tetragonal Sn2CrTe2F2 (P-4m2, No. 115), (001)-plane biaxial strain: +3% by DFT-r2SCAN (remark: not the ground state) → a-axis length 4.184 Å, lattice parameter c 9.530 Å, crystal density 5.798 g cm⁻³, nearest-neighbor distance averaged over all atoms 2.619 Å, minimum first-shell distance around Sn 2.525 Å, longest center-to-vertex distance in the Sn coordination polyhedron 2.525 Å
InNbO4 (P2/c), -1.6% uniaxial strain along [100] by DFT-PBEsol → average volume per atom 12.0 Å^3/atom; vs experiment: unstrained InNbO4 (P2/c): volume 11.96 Å³/atom (diffraction)
PbSb2S4 (R-3m) by r²SCAN+rVV10 → average volume per atom 24.8 Å^3/atom
Sn3SeSTe (C2/c) by DFT-PBEsol → theoretical E_g 0.00 eV
DyHO2 (P21/m) by TASK → largest local spin magnetic moment μ_spin 4.791 μB; vs experiment: ordered moment 9.4 μB (monoclinic, for Dy, 4.2 K)
orthorhombic IrCu6 (Fmmm, No. 69) by MACE-MPA-0 (machine-learned potential) (remark: without LO-TO splitting) → highest Γ-point phonon frequency 239 1/cm
zircon-type bismuth orthovanadate, uniaxial [001] strain of +1.5% by HSEsol → theoretical minimum direct band gap 3.775 eV
H-type lanthanum disilicate, uniaxial strain ∥ [010]: +1.6%, transverse dimensions constant by DFT-HSE06 → theoretical minimum direct band gap 6.814 eV
orthorhombic Ti2Ni7 (Fmmm, No. 69) by DFT-r2SCAN → average volume per atom 11.6 Å^3/atom
tetragonal Ni5PbAs (P4/mmm, No. 123) by DFT-PBEsol (remark: without LO-TO splitting) → highest Γ-point phonon frequency 296 1/cm
orthorhombic VNO2Cl6 (Cmmm, No. 65) by DD-r²SCANH → theoretical E_g 2.06 eV
hexagonal SrAg2Ga3 (P6/mmm, No. 191) by DFT (LDA) (remark: doubtful: it includes the strain energy of another functional's geometry) → E_f -0.32 eV/atom
tetragonal K2MgH4 (I4/mmm, No. 139) by DFT-PBEsol → average volume per atom 15.3 Å^3/atom; vs experiment: volume 15.82 Å³/atom (diffraction)
Nb8Ag (I4/mmm) by vdW-DF2 → density of states within about 0.2 eV of the Fermi energy 1.103 states/eV per atom
monoclinic Ag2ZnGeSSe3 (Cm, No. 8) by PET-OMAD-S+D3(BJ) (machine-learned potential) → K_0 66 GPa
cubic Ni3AuS (Pm-3m, No. 221) by DFT-r2SCAN → K_0 150 GPa